Computed values

| crystal | space group | case | theory | remark | result | experiment |
|---|---|---|---|---|---|---|
| trigonal lanthanum lutetium oxide (LaLuO3) | P3m1 | - | SevenNet-0 (machine-learned potential) | - | C11 182.7 GPa; C12 151.7 GPa; C13 75.55 GPa; C33 144.0 GPa; C44 54.06 GPa | - |
| CdI2-type vanadium(IV) telluride | - | - | r2SCAN+rVV10 | - | atomic volume 26.0 Å³/atom | VTe2 (C2/m): volume = 24.47 Å³/atom (diffraction) |
| monoclinic calcium metavanadate (CaV2O6) | C2/m | - | PBEsol+U | doubtful | reciprocal of the direction-averaged inverse hole effective mass 6.158 m_0 | - |
| trigonal WSiGe | P3212 | uniaxially strained by -0.75% along [0001] | r2SCAN+D3(BJ)-ATM | - | atomic volume 14.0 Å³/atom | - |
| Re3Rh5 | Pmm2 | - | MACE-MPA-0 (machine-learned potential) | - | bulk modulus B0 318 GPa | - |
| rock-salt GaN | Fm-3m | - | LDA | - | calculated bandgap energy 0.32 eV | GaN (P63mc): band gap = 3.39 eV (300 K) |
| orthorhombic ordered Ba0.5Ca0.5ZrO3 | Cmmm | - | MACE-MPA-0 (machine-learned potential) | - | ΔE relative to Imm2 39.76 meV atom⁻¹ | - |
| monoclinic PdNiSi2 | P21/m | - | WC | doubtful: it includes the strain energy of another functional's geometry | formation energy from the elements -0.55 eV/atom | - |